compound & space group & theory & result & observed \\
\hline
aluminium oxide (Al2O3) & R3m & HSE06@PBE & computed Eg^dir 5.924 eV & Al2O3 (R-3c): band gap = 8.8 eV \\
hafnium tantalum silicide HfTa2Si6 & C222 & WC & N(E) within ~0.2 eV of EF 0.215 states/eV per atom & - \\